Task: estimate the PBEsol result for half-Heusler LuPtSb.
Answer: formation energy -1.18 eV per atom

In the lab, Pt3Sn (Pm-3m) shows a formation enthalpy of -200.8 kJ/mol (298 K, direct calorimetry).
Task: estimate the r2SCAN result for L12 Pt3Sn (Pm-3m).
Answer: formation energy -0.39 eV per atom

Q: What does PBEsol give for WAlN2 (P3m1)?
A: The formation energy is -0.70 eV per atom.

Experimentally, CsHF2 (I4/mcm) has a formation enthalpy of -923.9 kJ/mol (298.15 K, evaluated thermochemical table).
Task: estimate the r2SCAN result for alpha-caesium bifluoride (I4/mcm).
Answer: formation energy -2.42 eV per atom

Task: estimate the PBEsol result for KAg3Cl4 (Pm-3m).
Answer: formation energy -0.74 eV per atom

Q: What does PBEsol give for Zr2CN (P-6m2)?
A: The formation energy is -1.31 eV per atom.

Task: estimate the LDA result for CaAl6 (Pm-3m) (remark: doubtful: it includes the strain energy of another functional's geometry).
Answer: formation energy 0.52 eV per atom

Q: What does MACE-MPA-0 (machine-learned potential) give for InBP2 (R-3m)?
A: The formation energy is 0.40 eV per atom.

Task: estimate the PBE result for Nb3WAl2C2 (P3m1).
Answer: formation energy -0.46 eV per atom

When Mg3Sb2 (P-3m1) is measured, the formation enthalpy is -240 kJ/mol, or -0.49 eV/atom (298 K, thermochemical tables).
Q: What does PBEsol give for trimagnesium diantimonide (P-3m1)?
A: The formation energy is -0.37 eV per atom.

Experiment gives ScP (Fm-3m) a formation enthalpy of -343 kJ/mol (298 K, Knudsen effusion at 1767-2209 K).
Q: What does LDA give for rock-salt scandium monophosphide (Fm-3m)?
A: The formation energy is -1.60 eV per atom.

Q: What does PW91 give for TaWMo2 (F-43m) (remark: doubtful: it includes the strain energy of another functional's geometry)?
A: The formation energy is -0.08 eV per atom.

Task: estimate the r2SCAN result for In3N2P (P3m1).
Answer: formation energy -0.02 eV per atom

Q: What does optB88-vdW give for VMoN (I41md)?
A: The formation energy is -0.72 eV per atom.

Task: estimate the PBE result for HfZr3N4 (Pm-3m) (remark: doubtful: it includes the strain energy of another functional's geometry).
Answer: formation energy -1.85 eV per atom

Q: What does PBEsol give for Ba2InVO6 (Fm-3m)?
A: The formation energy is -2.56 eV per atom.

Q: What does PBE give for Hf2TiN3 (I4/mmm)?
A: The formation energy is -1.72 eV per atom.

Experimentally, CaCN2 (R-3m) has a formation enthalpy of -350.6 kJ/mol (F5_1, 298 K).
Q: What does PET-OMat-S (machine-learned potential) give for calcium carbodiimide (R-3m)?
A: The formation energy is -0.98 eV per atom.

Q: What does LDA give for Pb2SnS2Se (I4/mmm) (remark: doubtful: it includes the strain energy of another functional's geometry)?
A: The formation energy is -0.55 eV per atom.

Task: estimate the r2SCAN result for ZrTiSi4 (F222).
Answer: formation energy -0.49 eV per atom

Q: What does PW91 give for MgZnSe2 (R-3m)?
A: The formation energy is -0.83 eV per atom.

Task: estimate the PET-OMat-S (machine-learned potential) result for In2BP3 (I-4m2).
Answer: formation energy 0.05 eV per atom

Task: estimate the rSCAN result for TaRuRhAl (P4mm) (remark: doubtful: it includes the strain energy of another functional's geometry).
Answer: formation energy -0.71 eV per atom

Task: estimate the PBEsol result for LiPGeO4 (I-4).
Answer: formation energy -1.96 eV per atom

Task: estimate the MACE-MPA-0 (machine-learned potential) result for La3ScN (Pm-3m).
Answer: formation energy -0.51 eV per atom

Task: estimate the optB88-vdW result for TiNi2Al (Fm-3m).
Answer: formation energy -0.64 eV per atom

Task: estimate the PBEsol result for Ni3Sn2O2 (R-3m).
Answer: formation energy -0.52 eV per atom

Q: What does PET-OMAD-S (machine-learned potential) give for Hf3NbC4 (Pm-3m)?
A: The formation energy is -0.94 eV per atom.

Q: What does r2SCAN give for YScAl2N4 (P4mm)?
A: The formation energy is -1.57 eV per atom.

Q: What does MACE-MPA-0 (machine-learned potential) give for TiTaN2 (P-3m1)?
A: The formation energy is -1.25 eV per atom.

Q: What does PBEsol give for dolomite-type MgCdC2O6 (R-3)?
A: The formation energy is -1.79 eV per atom.

Q: What does PBEsol give for CaNiBN (P4/nmm)?
A: The formation energy is -0.94 eV per atom.